Computed values

MoSSe (space group No. 8), sheet, 1 layer by r2SCAN+rVV10 -> E_f -0.84 eV per atom
Ga2AlP3 (space group P3m1), (11-20) surface, 7.7 Å film by WC -> computed minimum direct energy gap 1.462 eV
MnS (space group R-3m), neutral O interstitial, 28-atom cell by PBE+U -> net μ_spin per cell 1.925 μ_B, max. atomic spin moment ms 4.405 μ_B
ordered TaSe0.5S1.5, sheet by PET-OMat-S (machine-learned potential) (remark: doubtful: the cell and its end members may not have kept one structure) -> enthalpy of mixing from the two-dimensional end members TaS2 and TaSe2 of the same structure type -3.388 meV per atom
LiAlO2 (space group P41212), neutral O vacancy, 32-atom cell, from the pure elements by DFT (PBEsol) -> formation energy E_f 6.27 eV
Ga5P2As2Sb (space group Imm2), (100) surface, 8.0 Å film by DFT (PBE) -> EA 4.01 eV
BiSbTe3 (space group No. 12), sheet, 2 layers by PBE+D3(BJ) -> CBM effective mass 0.09 mₑ
SnSiO4 (space group Cmmm), (010) surface, 9.7 Å film by DFT-LDA -> computed minimum direct energy gap 1.374 eV
ZrSnTe4 (space group No. 164), Al replacing Sn, 1 in 4 by r2SCAN meta-GGA (remark: doubtful: it includes the strain energy of another functional's geometry) -> energy of substitution -0.54 eV
LaYTa2O8 (space group No. 3), neutral La-on-Ta antisite (site 2 of 2), 24-atom cell by DFT (PBEsol) -> mean outward NN displacement Δr around the defect 0.284 angstrom, largest atomic shift in the host crystal 0.533 angstrom
face-centered cubic Ir, neutral Ir self-interstitial, 27-atom cell, from the pure elements by DFT (PBEsol) (remark: doubtful) -> formation energy E_f 11.81 eV
SrZrBi2 (11-20) (space group No. 166), 6.5 Å film by optB88-vdW -> density of electronic states g(E) within roughly 0.2 eV on either side of the Fermi level 0.908 states/eV per atom
Cs3Sb2Br9 (space group P-3m1) by r2SCAN meta-GGA -> computed electronic band gap 2.01 eV; vs lab value: optical gap = 2.3 eV (powder)
Y3Pd4 (space group No. 148), Ag replacing Pd (site 2 of 3), 1 in 16 by DFT (PBEsol) -> density of electronic states g(E) within roughly 0.4 eV on either side of the Fermi level 0.553 states/eV per atom
ordered Hf0.5Zr0.5O2 (010) (space group No. 7), 15.7 Å film by PBE0@PBE -> EA 2.54 eV
TiMnZnPb (space group No. 25) by DFT (PBEsol) -> a-axis length 2.953 angstrom, unit cell dimension b 3.906 angstrom, lattice parameter c 5.856 angstrom, density ρ 9.227 g/cm^3, mean nearest-neighbour distance 2.653 angstrom, min. internuclear distance 2.531 angstrom
rutile TiO2 (space group No. 136), neutral missing O atom, 24-atom cell by DFT (PBE) -> mean outward NN displacement Δr around the defect 0.329 angstrom, largest atomic shift in the host crystal 0.394 angstrom
Sb2SSeTe (space group No. 160), sheet, 2 layers by r2SCAN+D4 (remark: doubtful) -> ionization energy 5.24 eV
Ta2CuAl (space group Pmmm) by DFT (PBEsol) -> a-axis length 2.814 angstrom, unit cell dimension b 3.977 angstrom, lattice parameter c 5.532 angstrom
ordered Sn0.125Ge0.625Si0.25 (space group No. 156), Bi replacing Sn, 1 in 4 by GFN1-xTB (tight binding) -> density of electronic states g(E) within roughly 0.4 eV on either side of the Fermi level 0.135 states/eV per atom
K2AgNbS4 (space group No. 70) by DFT (PBE) -> computed electronic band gap 2.16 eV
Ti2SiGe (space group C2/m), (010) surface, 5.4 Å film by revPBE -> density of electronic states g(E) within roughly 0.2 eV on either side of the Fermi level 0.833 states/eV per atom
ordered In0.5Al0.5N (010) (space group No. 26), 17.4 Å film by HSE06@PBE -> computed electronic band gap 1.98 eV; vs lab value: In0.5Al0.5N (alloy, wurtzite, P63mc): optical gap = 2.56 eV (film, sputtered on sapphire, degenerate n-type 10^20-10^21 cm-3, Burstein-Moss shifted)
ordered Ga0.75Al0.25Sb (11-20) (space group No. 156), 4.3 Å film by PET-OMAD-S (machine-learned potential) -> specific surface energy 0.47 J m⁻²